First-principles data

According to TPSSh, La2GdAl3Te6 (space group P1) has a largest spin moment on one atom of 6.792 μB. According to hybrid DFT (HSE06), AcCuTeO₆ (space group P312, No. 149) (+2.4% shear strain between [11-20] and [0001]) has a largest spin moment on one atom of 1.105 μB, an energy relative to the unstrained cell of 1.529 meV/atom and a shear stress of 1.498 GPa. According to MS1, MnBeZn₂O₄ (space group I4̄2m, No. 121) (-2.4% uniaxial strain along [110]) has a largest spin moment on one atom of 4.440 μB. At the PBEsol+U+SOC level, V₂SnPtS₈ (space group P3m1, No. 156) shows a largest spin moment on one atom of 1.278 μB and a largest orbital moment on one atom, in size of 0.013 μB. At the hybrid DFT (HSE06) level, Mg3CoMn6O16 (space group P3m1) (remark: not the ground state) shows a largest spin moment on one atom of 2.743 μB. Measurements on CuCrO2 (R-3m) find an ordered moment of 2.8 μB (for Cr, give or take 0.2, the largest moment of an elliptical helix, at 5 K, by neutron diffraction, on a single crystal). According to DFT (LDA), CuCrO2 (space group Cmcm) has a largest spin moment on one atom of 2.842 μB. According to TASK, Mn₂CoAl (space group F4̄3m, No. 216) (+3% shear strain between [110] and [001]) (remark: doubtful: the run may have ended in a false, metastable or unconverged electronic or spin state) has a largest spin moment on one atom of 3.782 μB. At the HSE06+D3(BJ) level, NiCuC₄N₄ (space group Cmcm, No. 63) shows a largest spin moment on one atom of 0.737 μB. According to rVV10, CuSiO3 (space group Pmma) (+0.5% biaxial strain in the (001) plane) (remark: not the ground state) has a largest spin moment on one atom of 0.665 μB, an energy relative to the unstrained cell of 0.304 meV/atom and a mean in-plane stress, positive in tension of 0.823 GPa. In the lab, Ni2SiO4 (Pnma) shows an ordered moment of 2.08 μB (for Ni, 2 K, neutron powder diffraction). At the DFT-PBEsol level, gamma-Ni₂SiO₄ shows a largest spin moment on one atom of 1.577 μB. According to hybrid DFT (HSE06), SrInFeF₆ (space group P3m1, No. 156) has a largest spin moment on one atom of 4.241 μB. According to r2SCAN+rVV10, Mg₃NiO₄ (space group Pm3̄m, No. 221) (+1.5% uniaxial strain along [110]) has a largest spin moment on one atom of 1.573 μB, an energy relative to the unstrained cell of 2.007 meV/atom and a uniaxial stress, positive in tension of 4.656 GPa. Experimentally, unstrained MnAlF5 (phase not stated) has an ordered moment of 4.05 μB (for Mn, 1.2 K). At the mTASK level, MnAlF₅ (space group Immm, No. 71) (+2.4% biaxial strain in the (100) plane) shows a largest spin moment on one atom of 4.765 μB. At the PBE0 level, Cu₂NiSiO₄ (space group P2/m, No. 10) (-1.6% uniaxial strain along [001]) shows a largest spin moment on one atom of 1.710 μB, an energy relative to the unstrained cell of 2.229 meV/atom and a uniaxial stress, positive in tension of -4.314 GPa. According to DFT (r2SCAN), HgMn₄S₂Te₃ (space group R3m, No. 160) (remark: not the ground state) has a largest spin moment on one atom of 4.591 μB. At the hybrid DFT (HSE06) level, Mg₃Mn₃Se₄Te₂ (space group P3m1, No. 156) (remark: not the ground state) shows a largest spin moment on one atom of 4.548 μB. At the r2SCANh level, FeBr4 (space group Cmmm) shows a largest spin moment on one atom of 2.552 μB. According to TASK, Ba₂CrSbO₆ (space group Fm3̄m, No. 225) (+0.75% biaxial strain in the (111) plane) has a largest spin moment on one atom of 2.860 μB. According to DFT-PBEsol, NiPtF₆ (space group R3̄, No. 148) (+1.5% biaxial strain in the (10-10) plane) has a largest spin moment on one atom of 1.611 μB, an energy relative to the unstrained cell of 1.587 meV/atom and a mean in-plane stress, positive in tension of 1.419 GPa. According to sX-LDA, CuGeF₆ (space group P1̄, No. 2) (-1.5% biaxial strain in the (001) plane, other dimensions held) has a largest spin moment on one atom of 0.914 μB. At the hybrid DFT (HSE06) level, FeScF₆ (space group R3̄, No. 148) (remark: doubtful) shows a largest spin moment on one atom of 4.300 μB. At the r2SCAN+SOC level, BaIrCl₆ (space group R3̄m, No. 166) shows a largest spin moment on one atom of 0.429 μB and a largest orbital moment on one atom, in size of 0.415 μB. According to DFT (r2SCAN), Ba₂FeLi (space group R3m, No. 160) (remark: not the ground state) has a largest spin moment on one atom of 3.188 μB. At the HISS level, ZrNb2ReS8 (space group P3m1) (+1.6% biaxial strain in the (0001) plane, other dimensions held) shows a largest spin moment on one atom of 0.691 μB.